At the r2SCAN+D3(BJ) level, YBiO4 (space group C2/c) shows a mean atomic volume of 13.1 Å³ per atom. According to r²SCAN, Pt3In8Ga (space group No. 221) has a mean atomic volume of 22.3 Å³ per atom. At the GGA-PBEsol level, PbSnMgSe3 (space group No. 5) shows a mean atomic volume of 25.2 Å³ per atom. At the GGA-PBEsol level, MnAgIn2Se4 (space group I-42m) shows a mean atomic volume of 27.1 Å³ per atom. At the r²SCAN level, ordered Si1.5Ge0.5C (space group No. 31) shows a mean atomic volume of 12.8 Å³ per atom. According to PET-OMat-S (machine-learned potential), Ti4AlGeN2 (space group No. 187) has a mean atomic volume of 13.1 Å³ per atom. At the PET-MAD-S 1.6 (machine-learned potential) level, ScNbSi (space group P4/nmm) shows a mean atomic volume of 18.5 Å³ per atom. At the rev-vdW-DF2 level, TaMo2S6 (space group No. 8) shows a mean atomic volume of 18.1 Å³ per atom. According to GGA-PBEsol, ordered In0.5Al0.5N (space group No. 156) has a mean atomic volume of 12.9 Å³ per atom. At the r2SCAN+D3(BJ) level, As2SO2 (space group No. 5) shows a mean atomic volume of 19.1 Å³ per atom. At the r2SCAN+rVV10 level, Mg3HfZr2Ni3 (space group No. 38) shows a mean atomic volume of 16.9 Å³ per atom. At the GGA-PBEsol level, Fe3InSnPb (space group No. 38) shows a mean atomic volume of 17.8 Å³ per atom. At the GGA-PBEsol level, NaInSi2O6 clinopyroxene shows a mean atomic volume of 11.7 Å³ per atom. In experiments on NaInSi2O6 (C2/c), the volume is 11.59 Å³/atom (diffraction). According to vdW-DF3-opt1, LiGaS2 (space group Cm) has a mean atomic volume of 17.7 Å³ per atom. Measurements on LiGaS2 (Pna21) find a volume of 19.90 Å³/atom (diffraction). At the r2SCAN+D4 level, MgZn3O4 (space group I4/mmm) shows a mean atomic volume of 9.5 Å³ per atom. At the GGA-PBEsol level, PdZn8 (space group No. 139) shows a mean atomic volume of 13.7 Å³ per atom. At the r2SCAN+D3(BJ) level, AlSeCl (space group No. 156) shows a mean atomic volume of 25.7 Å³ per atom. At the HSE level, MgLaInSiO6 (space group No. 82) shows a mean atomic volume of 10.5 Å³ per atom. According to GGA-PBEsol, Ta8Ag (space group C2/m) has a mean atomic volume of 17.6 Å³ per atom. At the r²SCAN level, La3Ag3Ga6AlIn2 (space group No. 22) shows a mean atomic volume of 21.4 Å³ per atom. According to PET-OMat-S (machine-learned potential), HfNiGe2 (space group No. 11) has a mean atomic volume of 16.0 Å³ per atom. According to GFN1-xTB (tight binding), Si4CSn3 (space group P-4m2) has a mean atomic volume of 21.9 Å³ per atom. At the rVV10 level, Cs2LiAgBr4 (space group No. 99) shows a mean atomic volume of 34.2 Å³ per atom. According to r²SCAN, Ca4Mg3CoS8 (space group No. 42) has a mean atomic volume of 21.1 Å³ per atom.